Calculated properties

With HSE06, we obtain for RbKCl2 (P4/mmm) (uniaxial strain ε = +1.5% along [100]) a calculated minimum vertical band gap of 6.162 eV. Calculations on Cs3BiSbI9 (P3m1) with WC yield a calculated energy band gap of 1.76 eV. With HSE06@PBE, we obtain for Au2O3 (Fdd2) a calculated minimum vertical band gap of 2.777 eV. Calculations on Sr3SiSe (P3m1) (at 2 GPa) with PBEsol yield a mean atomic volume of 30.8 Å^3/atom. With PBEsol, we obtain for CuSnO3 (R32) (at 5 GPa) a density of states within about 0.2 eV of the Fermi energy of 0.499 states/eV per atom, a near-E_F spin polarization of -96.61 % and a highest spin magnetic moment among all atomic sites of 0.622 Bohr magnetons. Calculations on B20 NiSi (P213) (uniaxial strain ε = +3% along [110]) with LDA (VWN) yield a calculated energy band gap of 0.00 eV. Experimentally, unstrained NiSi (Pnma) has a band gap of 0 eV (a metal, no gap). With PBE, we obtain for LuZrPtAu3 (Cm) a N(E_F) of 0.365 states/eV per atom. With RPBE, we obtain for Au4Ag (R-3m) a density of states within about 0.2 eV of the Fermi energy of 0.282 states/eV per atom. With rVV10, we obtain for SbBN2 (P-6m2) a density of states within about 0.2 eV of the Fermi energy of 0.468 states/eV per atom and an average band velocity magnitude at E_F of 4.765 10⁵ m/s. Calculations on Sn2Cu (Fm-3m) with PBEsol yield a polycrystalline longitudinal sound velocity of 3.431 km s⁻¹, an isotropic aggregate V_S of 1.281 km s⁻¹ and a Debye temperature from elastic constants of 155.0 K. With PBE, we obtain for MgSnZn2O4 (P-42m) (at 4 GPa) (remark: without LO-TO splitting) a maximum zone-center phonon frequency (no LO-TO splitting) of 474 cm-1. Calculations on NbW3S3Se5 (Pm) (biaxial ε_∥ = +3.6%, (001) plane) with LDA yield a calculated energy band gap of 0.00 eV.